DFT results

Calculations on neutral Ga on the Al site (GaAl) (site 1 of 2) in In<sub>3</sub>GaAl<sub>2</sub>N<sub>6</sub> (space group P3m1) (36-atom supercell) with DFT-PBEsol yield a computed max. energy gap near E<sub>F</sub> of 0.518 eV and a computed HOMO-LUMO gap of 0.518 eV. Calculations on a neutral vacancy on the Al sublattice (VAl) in ordered Sc<sub>0.75</sub>Al<sub>0.25</sub>N (space group Cmmm) (32-atom supercell) with r²SCANh (remark: doubtful: the moment doesn't fit the electron count, so bands are partly filled on this k-mesh) yield a computed max. energy gap near E<sub>F</sub> of 0.909 eV, a computed HOMO-LUMO gap of 0.000 eV, a cell spin magnetic moment of 0.750 μB and a largest local spin magnetic moment μ<sub>spin</sub> of 0.095 μB. Calculations on ordered Ge<sub>1.5</sub>Si<sub>1.5</sub>N<sub>4</sub> (space group C2) with DFT-HSE06 yield a computed max. energy gap near E<sub>F</sub> of 4.292 eV and a computed HOMO-LUMO gap of 4.292 eV. With DFT-PBE, we obtain for GeSi3 (space group P21/m) a computed max. energy gap near E<sub>F</sub> of 0.337 eV and a computed HOMO-LUMO gap of 0.337 eV. With B3LYP, we obtain for In at the Al position (InAl) in AlTlS<sub>2</sub> (space group P6<sub>3</sub>/mmc) (site fraction 1/8) a computed max. energy gap near E<sub>F</sub> of 1.206 eV and a computed HOMO-LUMO gap of 1.206 eV. With DFT-r2SCAN, we obtain for P at the Se position (PSe) in LuTlSe<sub>2</sub> (space group R-3m) (25% P doping) a computed max. energy gap near E<sub>F</sub> of 0.484 eV and a computed HOMO-LUMO gap of 0.000 eV. Calculations on Sc substituting for Al (site 2 of 4) in GaAl2N3 (space group Cm) (1 in 12) with DFT-HSE06 yield a computed max. energy gap near E<sub>F</sub> of 4.554 eV and a computed HOMO-LUMO gap of 4.554 eV. Experiment gives GaAl2N3 (alloy, P63mc) a band gap of 4.87 eV (film, optical transmittance and reflectance). Calculations on clinopyroxene magnesium metagermanate (space group C2/c) with PBE0@PBE yield a computed max. energy gap near E<sub>F</sub> of 5.071 eV and a computed HOMO-LUMO gap of 5.071 eV. As measured, MgGeO3 (Pbca) has an optical gap of 5.68 eV (polycrystal, 295 K, diffuse reflectance). Calculations on magnesium monoxide (space group Fm-3m) with r²SCAN+rVV10 yield a computed max. energy gap near E<sub>F</sub> of 5.761 eV and a computed HOMO-LUMO gap of 5.761 eV. When MgO (Fm-3m) is measured, the band gap is 7.5 eV (cubic). Calculations on Bi at the Si position (BiSi) (site 2 of 2) in ordered Si<sub>0.75</sub>Ge<sub>0.25</sub>O<sub>2</sub> (space group Cmmm) (site fraction 1/6) with DFT (LDA) yield a computed max. energy gap near E<sub>F</sub> of 2.587 eV and a computed HOMO-LUMO gap of 0.000 eV. With HSE06@PBE, we obtain for Ga at the Pb position (GaPb) in α-lead difluoride (space group Pnma) (site fraction 1/8) a computed max. energy gap near E<sub>F</sub> of 2.787 eV, a computed HOMO-LUMO gap of 1.569 eV, a cell spin magnetic moment of 1 μB and a largest local spin magnetic moment μ<sub>spin</sub> of 0.333 μB. Measurements on undoped PbF2 (phase not stated) find a band gap of 5.8 eV (300 K). Calculations on neutral Zn on the Hg site (ZnHg) in ordered Hg<sub>0.25</sub>Zn<sub>0.75</sub>Se<sub>0.5</sub>Te<sub>0.5</sub> (space group Pmm2) (32-atom supercell) with HSE06@PBE yield a computed max. energy gap near E<sub>F</sub> of 1.243 eV and a computed HOMO-LUMO gap of 1.243 eV. With DFT-PBEsol, we obtain for a neutral F interstitial defect (F<sub>i</sub>) in hexagonal lanthanum(III) oxide (space group P-3m1) (30-atom supercell) (remark: doubtful: the moment doesn't fit the electron count, so bands are partly filled on this k-mesh) a computed max. energy gap near E<sub>F</sub> of 3.994 eV and a computed HOMO-LUMO gap of 0.000 eV. Measurements on undoped La2O3 (P-3m1) find a band gap of 6.0 eV. Calculations on As at the S position (AsS) in MoSSe (space group R3m) (biaxially strained by -3% in the ordered crystal's own (0001) plane, 1 out of 12) with DFT (LDA) yield a computed max. energy gap near E<sub>F</sub> of 0.574 eV and a computed HOMO-LUMO gap of 0.000 eV. As measured, MoSSe (P3m1) has an optical gap of 1.68 eV (film, 1 layer, photoluminescence). With DFT-r2SCAN, we obtain for Sn at the Ga position (SnGa) (site 4 of 4) in ordered GaP<sub>0.25</sub>As<sub>0.75</sub> (space group R3m) (-0.5% (0001) biaxial strain ({111} of the parent cubic lattice), 1 out of 16 replaced) a computed max. energy gap near E<sub>F</sub> of 0.737 eV and a computed HOMO-LUMO gap of 0.000 eV. In the lab, GaP0.25As0.75 (alloy, F-43m) shows a band gap of 1.72 eV (film, photoluminescence). With PBE+D3(BJ), we obtain for Ga2AlP2As (space group P3m1) a computed max. energy gap near E<sub>F</sub> of 1.564 eV and a computed HOMO-LUMO gap of 1.564 eV. With DFT-PBE, we obtain for hexagonal trilithium phosphide a computed max. energy gap near E<sub>F</sub> of 0.704 eV and a computed HOMO-LUMO gap of 0.704 eV. Calculations on a neutral Sc vacancy (6-fold site) in ScGaO3 (space group Cm) (30-atom cell) with DFT-PBE yield a computed max. energy gap near E<sub>F</sub> of 2.863 eV and a computed HOMO-LUMO gap of 0.106 eV. Calculations on Cl at the O position (ClO) (4-fold site) in Ba<sub>2</sub>SrSn<sub>3</sub>O<sub>9</sub> (space group P-3m1) (site fraction 1/18) with DFT-r2SCAN yield a computed max. energy gap near E<sub>F</sub> of 0.927 eV and a computed HOMO-LUMO gap of 0.000 eV. Calculations on Ga at the Zn position (GaZn) in ordered Mg<sub>0.75</sub>Zn<sub>0.25</sub>O (space group P2/m) (site fraction 1/4) with DFT-r2SCAN yield a computed max. energy gap near E<sub>F</sub> of 3.063 eV and a computed HOMO-LUMO gap of 0.000 eV. With PBE0@PBE, we obtain for a Si substitutional (SiC) in carbon (space group Fd-3m) (site fraction 1/32) a computed max. energy gap near E<sub>F</sub> of 5.445 eV and a computed HOMO-LUMO gap of 5.445 eV. Experimentally, undoped C (diamond, Fd-3m) has a band gap of 5.47 eV (300 K). With revPBE, we obtain for a neutral Li interstitial defect (Li<sub>i</sub>) in ordered Si<sub>0.75</sub>Sn<sub>0.25</sub> (space group P-4m2) (biaxial ε<sub>∥</sub> = +1.6% on (001), 32 atoms/cell) a computed max. energy gap near E<sub>F</sub> of 0.378 eV and a computed HOMO-LUMO gap of 0.000 eV. Calculations on ordered Hf<sub>0.5</sub>Zr<sub>0.25</sub>Ti<sub>0.25</sub>O<sub>2</sub> (space group I-4) with DFT-PBE yield a computed max. energy gap near E<sub>F</sub> of 3.408 eV and a computed HOMO-LUMO gap of 3.408 eV. Calculations on W2SSe3 (space group P3m1) with DFT (LDA) yield a computed max. energy gap near E<sub>F</sub> of 0.787 eV and a computed HOMO-LUMO gap of 0.787 eV.